DFT results

compound & space group & case & functional & result & measured \\
\hline
2H-tungsten(IV) telluride & - & ruthenium at the tungsten position, on 1 of 8 sublattice sites & DD-RSH-CAM & computed widest DOS gap near the Fermi level EF 0.606 eV; computed energy gap between occupied and unoccupied states 0.606 eV & WTe2 (6-layer polytype, Pmn21): band gap 0.03 eV (film, doped, 2 layers, 10 K, ARPES) \\
Pd₅Ag₄Zn intermetallic & P4/mmm, #123 & (110) face, 4.0 Å thick film & r²SCAN & vacuum work function 4.74 eV & - \\